DFT results

At the GGA-PBEsol level, As6 Ga4 In3 Sb1 (Cm, No. 8) (remark: without LO-TO splitting) shows a top zone-centre optical mode of 251 cm⁻¹.
At the BEEF-vdW level, As4 Au2 Ba3 Zn2 (P-3m1, No. 164) (+3% uniaxial strain along [1-100]) (remark: without LO-TO splitting) shows a top zone-centre optical mode of 192 cm⁻¹.
According to GGA-PBEsol, Be4 Hg1 S5 (I-4m2, No. 119) (remark: without LO-TO splitting) has a top zone-centre optical mode of 634 cm⁻¹.
According to GGA-PBEsol, Cd2Zn3SeTe4 (R3m) (remark: without LO-TO splitting) has a top zone-centre optical mode of 197 cm⁻¹.
According to PET-OMat-S (machine-learned potential), Mg2NiAg3 (R-3m) (on the lattice of Mg2NiCu3) (remark: without LO-TO splitting) has a top zone-centre optical mode of 448 cm⁻¹.
At the GGA-PBEsol level, Ba4 Sr1 Te5 (R-3m, No. 166) (+2.4% uniaxial strain along [0001]) (remark: without LO-TO splitting) shows a top zone-centre optical mode of 145 cm⁻¹.
At the GGA-PBEsol level, Hf2 Ta3 Ti6 Zr1 (Cmmm, No. 65) (on the lattice of Hf2ZrTa3Mn6) (remark: without LO-TO splitting) shows a top zone-centre optical mode of 277 cm⁻¹.
At the MACE-MPA-0 (machine-learned potential) level, Pt1 Ru7 (Fmm2, No. 42) (remark: without LO-TO splitting) shows a top zone-centre optical mode of 219 cm⁻¹.
According to HSE06 hybrid DFT, Nb5 W1 (Cmmm, No. 65) (remark: without LO-TO splitting) has a top zone-centre optical mode of 237 cm⁻¹.
According to rVV10, Al3 Cl4 O4 V1 (Fmm2, No. 42) (on the lattice of Sc3VO4Cl4) (remark: without LO-TO splitting) has a top zone-centre optical mode of 574 cm⁻¹.
At the PET-MAD-S 1.6 (machine-learned potential) level, Cs5 F4 I1 (C2/m, No. 12) (remark: without LO-TO splitting) shows a top zone-centre optical mode of 203 cm⁻¹.
According to MACE-MPA-0 (machine-learned potential), Al1 As3 Bi1 Ga1 (C222_1, No. 20) (remark: without LO-TO splitting) has a top zone-centre optical mode of 296 cm⁻¹.
At the rVV10 level, tetradymite-type Sb2SeTe2 (R-3m, No. 166) (remark: without LO-TO splitting) shows a top zone-centre optical mode of 168 cm⁻¹. Experimentally, it has a highest zone-centre phonon of 168 cm⁻¹ (rhombohedral tetradymite-type, 300 K, polarised micro-Raman).
At the BEEF-vdW level, RuAu3 (Pm-3m) (on the lattice of RuPt3) (remark: without LO-TO splitting) shows a top zone-centre optical mode of 210 cm⁻¹.
At the r2SCAN meta-GGA level, Co1 Mo1 Ru4 (R3, No. 146) (+1.6% biaxial strain in the (0001) plane) (remark: without LO-TO splitting) shows a top zone-centre optical mode of 246 cm⁻¹.
According to r2SCAN meta-GGA, Ga1 In4 P2 Sb3 (R3m, No. 160) (+2.4% biaxial strain in the (0001) plane, other dimensions held) (remark: without LO-TO splitting) has a top zone-centre optical mode of 298 cm⁻¹.
At the r2SCAN meta-GGA level, Ge1 N1 V2 (P6_3/mmc, No. 194) (remark: without LO-TO splitting) shows a top zone-centre optical mode of 596 cm⁻¹.
According to DFT-LDA, barium metaplumbate (BaPbO3) (R3m, No. 160) (remark: without LO-TO splitting) has a top zone-centre optical mode of 594 cm⁻¹.
At the GGA-PBEsol level, Al4 Bi2 In1 P3 (R3m, No. 160) (remark: without LO-TO splitting) shows a top zone-centre optical mode of 414 cm⁻¹.
At the Tersoff (force field) level, Ge5 Si3 (Pm, No. 6) (remark: without LO-TO splitting) shows a top zone-centre optical mode of 445 cm⁻¹.
At the PET-OMat-S (machine-learned potential) level, Ga1 Ge1 O3 (P-31m, No. 162) (remark: without LO-TO splitting) shows a top zone-centre optical mode of 691 cm⁻¹.
According to PET-MAD-S 1.6 (machine-learned potential), Hf1 Mo1 N2 (Pnnm, No. 58) (remark: without LO-TO splitting) has a top zone-centre optical mode of 624 cm⁻¹.
According to r2SCAN meta-GGA, Al3 Ga1 In1 P5 (Imm2, No. 44) (+1% biaxial strain in the (001) plane) (remark: without LO-TO splitting) has a top zone-centre optical mode of 462 cm⁻¹.
According to rVV10, S6 Sn1 Ti1 Zr1 (Cm, No. 8) (+1.6% biaxial strain in the (001) plane) (remark: without LO-TO splitting) has a top zone-centre optical mode of 341 cm⁻¹.